First-principles data

In experiments on unstrained ThO2 (Fm-3m), the volume is 14.63 Å³/atom (diffraction). At the GGA-PBEsol level, ThO2 (Fm-3m) (-2.25% uniaxial strain along [111]) shows a volume of 14.2 Å³/atom.